First-principles data

When TiSiC2 (P-4m2, no. 115) (+2% uniaxial strain along [001]) is calculated with HSE12s, the calculated smallest direct gap is 0.911 eV. We ran PBEsol on BeZn3Se2STe (Cm, no. 8) and found that its bulk modulus is 66 GPa. We ran PBEsol on 10H-carborundum (P3m1, no. 156) (-0.5% biaxial strain in the (10-10) plane) (remark: without LO-TO splitting) and found that its highest zone-center phonon frequency is 952 cm-1. When unstrained SiC (3-layer polytype, F-43m) is measured, the highest zone-centre phonon is 795 cm⁻¹ (Raman). We ran HSE06 on Ag2Au2Al (C2/m, no. 12) and found that its density of states within about 0.4 eV of the Fermi level is 0.220 states/eV per atom. When chalcopyrite silver selenogallate is calculated with r2SCAN, the lowest optical phonon at the zone centre (negative if imaginary) is 24.83 cm⁻¹, the mean lattice thermal conductivity at 300 K is 0.989 W/(m K), the lattice thermal conductivity across the c axis at 300 K is 1.024 W/(m K), the lattice thermal conductivity along the c axis at 300 K is 0.918 W/(m K) and the mean lattice thermal conductivity at 300 K with a single isotope of each element is 0.995 W/(m K). Measurements on AgGaSe2 (I-42d) find a thermal conductivity of 0.011 W/(cm K) (chalcopyrite, single crystal), a thermal conductivity of 1.1 W/(m K) (single crystal, in the basal plane) and a thermal conductivity of 1 W/(m K) (single crystal, along c). We ran r2SCAN+D3(BJ) on Sc6P3TeSe2 (C2/m) and found that its formation energy is -1.8 eV/atom. When W2S3Se (Imm2) is calculated with PBEsol, the formation energy is -0.6 eV/atom. When wurtzite beryllium monosulfide (at 3 GPa) is calculated with r2SCAN, the lowest optical phonon at the zone centre (negative if imaginary) is 164.5 cm⁻¹, the mean lattice thermal conductivity at 300 K is 149.9 W/(m K), the lattice thermal conductivity across the c axis at 300 K is 152.2 W/(m K), the lattice thermal conductivity along the c axis at 300 K is 145.5 W/(m K) and the mean lattice thermal conductivity at 300 K with a single isotope of each element is 162.0 W/(m K). We ran r2SCAN on HfSnSe4 (Cmmm, no. 65) and found that its volume is 27 Å³/atom. We ran PBEsol on AlSnS2 (R-3m, no. 166) and found that its elastic constant C13 is 19.46 GPa, its elastic constant C33 is 227.7 GPa, its elastic constant C44 is 8.64 GPa, its Drude plasma energy (mean over directions) is 4.368 eV, its Drude plasma energy (in the basal plane) is 4.837 eV and its Drude plasma energy (along c) is 3.234 eV. We ran PBEsol on CsC2O2 (C2/m, no. 12) (-1.2% uniaxial strain along [010]) and found that its lowest optical phonon at the zone centre (negative if imaginary) is 53.12 cm⁻¹, its mean electronic relative permittivity is 2.777 and its long-wavelength refractive index (mean over directions) is 1.666. When MgHg2ZnTe4 (R3m, no. 160) is calculated with r2SCAN, the hole mass (harmonic mean over directions) is 0.106 m_e. When Sr2CN2F2 (P-3m1, no. 164) (+0.5% uniaxial strain along [1-100]) is calculated with optB88-vdW, the volume is 17 Å³/atom. When Cu4As (I4/m, no. 87) (+1.2% uniaxial strain along [110]) is calculated with HSE06, the volume is 13 Å³/atom. We ran r2SCAN on Tl2CdSnTe4 (I-42m, no. 121) and found that its volume is 43 Å³/atom. We ran PET-OMAD-S (machine-learned potential) on Cu2InAlS4 (I-42m) and found that its elastic constant C44 is 38.45 GPa, its Poisson's ratio (Hill average) is 0.346, its longitudinal speed of sound in a polycrystal is 5.233 km/s, its transverse speed of sound in a polycrystal is 2.538 km/s and its elastic Debye temperature is 316.5 K.